DFT results

| Compound | Space group | Case | Method | Atomic volume [Å^3/atom] | measured |
|---|---|---|---|---|---|
| ZrWO₅ | P2₁/c | - | r2SCAN+rVV10 | 12 | - |
| AlCrGeSe₅ | Cm | - | r2SCAN+rVV10 | 24 | - |
| Zr₃N | Cmmm | - | r²SCAN | 18 | - |
| MgCr₂ZrTe₅ | C2/m | - | r2SCAN+rVV10 | 26 | - |
| Nb₂Fe | P4₂/mnm | - | PBEsol | 15 | - |
| La₃ZrS₅ | C2/m | nonmagnetic calculation | r2SCAN+rVV10 | 24 | - |
| MgAl₂GeO₆ | P2₁/c | - | r²SCAN | 10 | - |
| Ba₂SrGe₂ | R3 | - | r²SCAN | 38 | - |
| HgBeO₂ | P2₁ | - | r2SCAN+rVV10 | 12 | - |
| MoCo₃Ni₃ | R3 | - | r²SCAN | 11 | - |
| Sr₃Y₂Sb₄ | R3 | - | r²SCAN | 33 | - |
| Sr3Au2O4 | C2/m | - | r²SCAN | 19 | - |
| K₃Na₂Sr₃Nb₄Mo₄O₂₄ | P4̄3m | - | r²SCAN | 12 | - |
| Ca₃LaCo₄N₄ | P4̄2m | - | r²SCAN | 15 | - |
| TaPd₂Se₄ | Pnnm | - | r2SCAN+rVV10 | 21 | - |
| CuB2O4 | I41/amd | - | r2SCAN+U | 10 | CuB2O4 (I-42d): volume 8.90 Å³/atom (diffraction) |
| ZrMo₂N₄ | P2₁2₁2₁ | - | r²SCAN | 11 | - |
| Mn2SiTe4 | Pccm | - | r2SCAN+rVV10 | 31 | - |
| Ti₂TaVN₆ | P4mm | nonmagnetic calculation | r²SCAN | 14 | - |
| Hf₂NbFe | Cmcm | - | r²SCAN | 18 | - |
| YMn₂Co | Cmcm | - | r²SCAN | 17 | - |
| GaMo₃O₆ | C2/m | - | r²SCAN | 14 | - |
| YHfSnN₃ | C2/m | - | r2SCAN+rVV10 | 15 | - |
| Ba₂CuZrN₃ | P4/nmm | - | r²SCAN | 19 | - |